At the MACE-MPA-0 (machine-learned potential) level, SbAlPAs [P3m1] (remark: doubtful: it relaxed to a cell whose proportions differ from the given one's by over 8%) shows a lowest optical phonon at the zone centre (negative if imaginary) of 42.06 cm⁻¹.
According to DFT (PBEsol), Mg₄CdSeTe₄ [R3̄m] (remark: doubtful) has a density of states within about 0.2 eV of the Fermi level of 0.095 states/eV per atom.
According to vdW-DF, GeSc₄Te₇ [P3̄m1] has a volume of 32.3 Å³ per atom.
At the HSE06@PBE level, Al₃GaMg₂O₈ [C2/m] (-0.8% isotropic strain within the (100) plane) shows a calculated band gap of 5.61 eV.
At the WC level, C54 TiSi₂ [Fddd] (-1% isotropic strain within the (001) plane) shows a density of states within about 0.2 eV of the Fermi level of 0.355 states/eV per atom.
According to DFT (PBEsol), ordered Hf₀.₂₅Zr₀.₇₅O₂ [Amm2] (-3% isotropic strain within the (001) plane) has a volume of 10.5 Å³ per atom.
At the r2SCAN meta-GGA level, tetragonal TiCaO₃ [I4/mcm] (-2% uniaxial strain parallel to [110]) (remark: doubtful) shows a mean electron effective mass of 0.89 electron masses.
According to PBE+U, Ni3SeO6 [P21/c] has a net magnetic moment of 0.20 μB per atom.
At the PBE+D3(BJ) level, VAlAs₂I₂ [Cm] (-4.5% uniaxial strain parallel to [010]) shows a calculated band gap of 0.00 eV.
At the r2SCAN meta-GGA level, MnS [R3̄m] (lattice parameters set to MnSe values) shows a net magnetic moment of 0.00 μB per atom.
At the DFT (PBEsol) level, beta-CrPO₄ (-1.5% isotropic strain within the (001) plane) (remark: not the ground state) shows a net magnetic moment of 0.50 μB per atom.
According to PET-OMAD-S (machine-learned potential), ordered GeSe₀.₂Te₀.₈ [I4/mmm] has a formation energy of -0.11 eV per atom.
According to PET-OMAD-S (machine-learned potential), Al₂Ga₃PSb₄ [Imm2] has a volume of 26.8 Å³ per atom.
At the DFT (PBEsol) level, NiMn [P4/mmm] (remark: doubtful: the run may have ended in a false, metastable or unconverged electronic or spin state) shows a density of 8.612 g/cm³, a mean distance to the nearest neighbour of 2.478 Å, a lattice constant a of 2.478 Å, a lattice constant c of 3.569 Å and a mean distance from the Ni site to its 12 nearest neighbours of 2.493 Å. As measured, it has a = 2.6, c = 3.55 Å (L1_0, small primitive tetragonal cell).
According to DFT (PBEsol), ordered Ge₀.₅Si₂.₅N₄ [F4̄3m] (remark: without LO-TO splitting) has a highest zone-center phonon frequency of 960 cm⁻¹.
At the rev-vdW-DF2 level, ordered Ge₀.₅Si₀.₅C [P6̄m2] (remark: without LO-TO splitting) shows a highest zone-center phonon frequency of 913 cm⁻¹.
At the DFT (PBEsol) level, AlB₃N₂P₂ [Amm2] shows a volume of 10.2 Å³ per atom.
At the r2SCAN meta-GGA level, ordered AlP₀.₆Sb₀.₄ [R3m] shows a mean electron effective mass of 0.36 electron masses.
At the DFT (PBE) level, a sheet of Pd₅CoI₂ shows a net magnetic moment of 0.48 μB per atom.
According to DFT (PBEsol), Ti₃O [P312] (+2% isotropic strain within the (0001) plane) has a volume of 13.6 Å³ per atom. In the lab, unstrained Ti3O (P-31c) shows a volume of 13.72 Å³/atom (diffraction).
At the Stillinger-Weber (force field) level, Zn₃Hg₃STe₅ [P3m1] shows a volume of 29.1 Å³ per atom.
According to DFT (PBE), NbTaC [P3m1] (+1.5% isotropic strain within the (0001) plane) has a density of states within about 0.2 eV of the Fermi level of 0.314 states/eV per atom.
According to rigid-ion Morse (force field), SnGeSi₂O₈ [Immm] (remark: without LO-TO splitting) has a highest zone-center phonon frequency of 1022 cm⁻¹.
At the DFT (PBE) level, Fe3ZnC [Pm-3m] shows a density of states within about 0.2 eV of the Fermi level of 0.685 states/eV per atom, a spin polarisation near the Fermi level of -72.02 % and a largest spin moment on one atom of 1.413 μB.
At the HSE06@PBE level, ordered Mg₀.₅Zn₀.₅O [P3m1] (P3m1 ordering, 12% unlike pairs) shows a calculated band gap of 3.06 eV. When Mg0.5Zn0.5O (alloy, P63mc) is measured, the band gap is 4.5 eV (film).
At the DFT (PBEsol) level, Fe2SbTe [P-6m2] (+1.6% uniaxial strain along [0001], other dimensions held) shows a mean distance to the nearest neighbour of 2.558 Å, a shortest distance from Sb to its first shell of neighbours of 2.612 Å and a longest distance from Sb to its first shell of neighbours of 2.612 Å.
At the PBE+rVV10L level, InGa2Sb3 [C222] (remark: doubtful: it includes the strain energy of another functional's geometry) shows a formation energy of -0.09 eV per atom.
According to DFT (PBE), Si₄GeC₃ [P4̄3m] (-1% isotropic strain within the (110) plane) (remark: doubtful) has a density of states within about 0.2 eV of the Fermi level of 0.116 states/eV per atom.
According to DFT-LDA, cubic antiperovskite Na₃OCl (-1% isotropic strain within the (001) plane) has a density of 2.408 g/cm³, a mean distance to the nearest neighbour of 2.357 Å, a shortest distance from Cl to its first shell of neighbours of 3.071 Å, a longest distance from Cl to its first shell of neighbours of 3.092 Å and a strain normal to the (001) plane of 0.380 %.
At the PBE+D3(BJ) level, TaHfSe₄ [P2/m] (+1.2% isotropic strain within the (100) plane) shows a volume of 22.8 Å³ per atom.
According to PET-OMAD-S (machine-learned potential), fluorite-type LaH2 [Fm-3m] (+1.5% uniaxial strain along [001], other dimensions held) has a lowest optical phonon at the zone centre (negative if imaginary) of 589.1 cm⁻¹.
According to SevenNet-l3i5 (machine-learned potential), WNbCN [Fdd2] has an energy relative to the Cm order of -12.12 meV/atom.